rubidium sodium bismuth chloride (Rb2NaBiCl6) in P4/mmm; DFT-PBE; calculated Eg (direct) 1.618 eV
Sr2SnTiO6 in P4/mmm; HSEsol; calculated Eg (direct) 3.700 eV
strontium zirconium titanium oxide (Sr2ZrTiO6) in Amm2, at 2 GPa; DFT-PBEsol; calculated Eg (direct) 2.971 eV
tungsten molybdenum telluride (WMo3Te8) in P-6m2; DFT-HSE06; calculated Eg (direct) 1.289 eV
B1 SrTe; HSE06@PBE; calculated Eg (direct) 3.228 eV [experiment: smallest direct gap 3.6 eV (optical spectroscopy)]
InBAsP in Pmn21; DFT-PBE; calculated Eg (direct) 0.208 eV
hexagonal LaCl3, +3.6% biaxial strain in the (0001) plane, other dimensions held; DFT-PBEsol; calculated Eg (direct) 3.620 eV [experiment: unstrained LaCl3 (P63/m): optical gap 6.53 eV (10 K, luminescence excitation spectrum)]
SrPbTi2O6 in Amm2, -3% biaxial strain in the (001) plane; DFT-PBEsol; calculated Eg (direct) 2.319 eV